PBEsol predicts that m-HfO2 (ε_biax = -1.5% in the (001) plane) (remark: without LO-TO splitting) has a highest phonon wavenumber at q = 0 (without LO–TO splitting) of 798 cm^-1. When unstrained HfO2 (P21/c) is measured, the highest zone-centre phonon is 773 cm⁻¹ (Raman scattering).
LDA (VWN) predicts that trigonal VZrS2Se2 (P-3m1, No. 164) (at a pressure of 3 GPa) has a net magnetic moment μ of 0.12 μB per atom.
GLLB-SC gives rhombohedral CaPS3 (R-3, No. 148) (under uniaxial strain of +4.5% in the [1-100] direction) a calculated energy band gap of 4.85 eV.
PBEsol predicts that white tin (Sn) has a DOS within ~0.2 eV of EF of 0.462 states/eV per atom and a Fermi velocity averaged over the Fermi surface of 12.90 10⁵ m/s.
PBEsol predicts that orthorhombic Sc4Bi3Se (Cmmm, No. 65) (P2/m configuration) has a DOS within ~0.4 eV of EF of 0.413 states/eV per atom and a ΔE relative to the Cmmm configuration of 0.001 meV/atom.
PET-OMat-S (machine-learned potential) predicts that rhombohedral Ti3Nb3Pd2 (R32, No. 155) has a C44 of 79.46 GPa, a Voigt-Reuss-Hill Poisson ratio ν_VRH of 0.311, a longitudinal wave velocity of the polycrystalline aggregate of 5.533 km s⁻¹, an isotropic aggregate VS of 2.896 km s⁻¹ and a θD from elastic constants of 376.3 K.
r2SCAN predicts that orthorhombic ordered Au2Sn0.5Ge0.5Sb (Imma, No. 74) (Imma ordering, 62% unlike pairs) (remark: doubtful) has a ΔE relative to the P2/m configuration of 0.502 meV/atom.
PBEsol gives triclinic MgGaF5 (P-1, No. 2) a calculated lowest direct band-gap energy E_dir of 4.639 eV.
HSE06 predicts that NbIr (P4/mmm) has a cell volume per atom of 15.6 Å³/atom. Experiment gives NbIr (P4/mmm) a volume of 15.65 Å³/atom (diffraction).
PET-OMat-S (machine-learned potential) gives tetragonal V4Nb4Mo (I4/mmm, No. 139) (remark: without LO-TO splitting) a highest phonon wavenumber at q = 0 (without LO–TO splitting) of 233 cm^-1.
PET-OMat-S (machine-learned potential) predicts that tetragonal Eu2Au4AgSn3 (P-4m2, No. 115) (remark: without LO-TO splitting) has a highest phonon wavenumber at q = 0 (without LO–TO splitting) of 180 cm^-1.
rev-vdW-DF2 gives rhombohedral GeBr3 (R-3, No. 148) (at the lattice parameters of GeI3) a calculated energy band gap of 2.43 eV.
OFR2 gives orthorhombic NbV3Mo2Si2 (Pmm2, No. 25) a DOS within ~0.2 eV of EF of 0.664 states/eV per atom.
r2SCAN predicts that orthorhombic FeB2 (Pmmn, No. 59) (at the lattice parameters of RuB2) has a DOS within ~0.2 eV of EF of 0.304 states/eV per atom.
r2SCAN gives Cs3FeO4 (I4/mmm) a cell volume per atom of 22.9 Å³/atom.
LAK gives trigonal HfPt2S6 (P-31m, No. 162) a calculated energy band gap of 1.44 eV.